PBEsol + spin-orbit coupling predicts that CaCoIrSi2 (I-4m2) has an electron-phonon coupling strength of 0.20, a Σλ_ν/λ for the three lowest phonon branches (ν = 1–3) of 33 %, a superconducting Tc of 0.00 K, a Tc^aniso of 0.00 K, a Sommerfeld constant γ including the electron-phonon factor (1 + λ) of 4.7 mJ/(K² mol of formula units) and a sum of the spin-up and spin-down DOS at the Fermi energy of 0.33 per eV per atom.
r²SCAN predicts that CaBe2Ge2-type Ir2LaSi2 has an electron-phonon coupling strength of 0.62, a Σλ_ν/λ for the three lowest phonon branches (ν = 1–3) of 39 %, a superconducting Tc of 2.4 K, a Tc^aniso of 2.6 K, a superconducting transition temperature from the McMillan formula of 2.8 K and a Tc (Allen-Dynes) of 2.9 K. In the lab, Ir2LaSi2 (P4/nmm) shows a superconducting temperature of 1.56 K.